Simulation summary

ordered Ga0.5Al0.5Sb in No. 160; HSE06@PBE; calculated smallest direct gap: 0.633 eV
Th2CeO6 in Immm; r2SCANh; calculated smallest direct gap: 3.067 eV
InAlSb2 in P-4m2, +1% biaxial strain in the (001) plane; PBEsol; calculated smallest direct gap: 0.450 eV
Sn2HfS4Se2, 2D sheet; HSE06@PBE; calculated smallest direct gap: 1.944 eV
ScYO3 in No. 156; HSE06; calculated smallest direct gap: 5.690 eV
GeSb2S2Te2 in No. 8; r²SCAN (remark: doubtful: the gap is so narrow that the bands may be crossed or inverted); calculated smallest direct gap: 0.192 eV
GaB4P5 in No. 8, +2.4% equibiaxial strain in (001), other strain components zero; HSE06@PBE; calculated smallest direct gap: 1.452 eV
Sb2SeTe2 in No. 160, -1.6% (0001) biaxial strain; PBE+D4; calculated smallest direct gap: 0.241 eV; vs experiment: unstrained Sb2SeTe2 (alloy, R-3m): band gap 0.24 eV (300 K, infrared transmission)
BiSb3S6, 2D sheet, biaxial strain ε∥ = +0.8%; GLLB-SC; calculated smallest direct gap: 1.659 eV
Ti3SrBa2O9 in No. 123; LDA+U; calculated smallest direct gap: 2.396 eV
ordered Sc0.8Ga0.2N in No. 166; PBE; calculated smallest direct gap: 1.373 eV
cubic TiBaO3 in No. 221, Pmmm initial structure; AM05; calculated smallest direct gap: 1.890 eV; vs experiment: band gap 3.41 eV (thermal gap from high-temperature equilibrium conductivity (above 600 C), conductivity minimum vs PO2)
Cd2As3I in No. 15; PBEsol; calculated smallest direct gap: 1.083 eV
cubic BaZrO3 in Pm-3m, at 6 GPa; HSE06@PBE; calculated smallest direct gap: 5.334 eV; vs experiment: BaZrO3 (cubic perovskite, Pm-3m) at ambient pressure: smallest direct gap 5.3 eV (Γ-Γ)
ordered Sc0.6In0.4N in No. 166; PBE; calculated smallest direct gap: 1.868 eV
ordered Al0.25In0.75N in No. 8, -2.25% (010) biaxial strain; r²SCAN; calculated smallest direct gap: 0.948 eV
GaTe, 2D sheet, biaxial strain ε∥ = +1%; PBE0@PBE; calculated smallest direct gap: 2.741 eV
Zn7Se2Te5 in No. 160, -2.4% (0001) biaxial strain; r2SCAN0; calculated smallest direct gap: 2.360 eV
Zn4CdMgO6 in No. 8, -0.8% [010] uniaxial strain; PBE; calculated smallest direct gap: 0.756 eV
KBe2BO3F2 in R32, at 10 GPa; GW (G₀W₀@PBE); calculated smallest direct gap: 11.37 eV; vs experiment: KBe2BO3F2 (R32) at ambient pressure: optical gap 8.45 eV (UV absorption edge)
AlBAs2, 2D sheet; PBE; calculated smallest direct gap: 1.567 eV
GaIn5N6 in No. 156, +0.5% [0001] uniaxial strain; HSE06; calculated smallest direct gap: 0.706 eV
BiSbSeTe2 in No. 8, +3% (001) biaxial strain; PW91; calculated smallest direct gap: 0.160 eV
BiSb3Se6, 2D sheet; HSE06@PBE; calculated smallest direct gap: 1.302 eV
Al3In2BN6 in No. 156; PBEsol; calculated smallest direct gap: 0.234 eV
Ba2BiSbO6 in R-3, -0.8% biaxial strain in the (10-10) plane; HSE06@PBE; calculated smallest direct gap: 4.096 eV
SnGeO4 in P2/c, -3.6% biaxial strain in the (100) plane; B3LYP; calculated smallest direct gap: 4.216 eV
zinc-blende ZnS in F-43m, +1% biaxial strain in the (111) plane; PBE; calculated smallest direct gap: 2.116 eV; vs experiment: unstrained ZnS (sphalerite, F-43m): band gap 3.6 eV (at Γ)
MgCaSrBaSi2O8 in No. 156, +3% [0001] uniaxial strain; GLLB-SC; calculated smallest direct gap: 8.272 eV
GaN, +3% (0001) biaxial strain; LDA; calculated smallest direct gap: 1.571 eV; vs experiment: unstrained GaN (2H, P63mc): band gap 3.4 eV
GeSi5 in No. 156, -1% [0001] uniaxial strain; HSE06@PBE; calculated smallest direct gap: 1.665 eV
ScN in No. 187; HSEsol; calculated smallest direct gap: 0.844 eV; vs experiment: ScN (rock-salt, Fm-3m): smallest direct gap 2.1 eV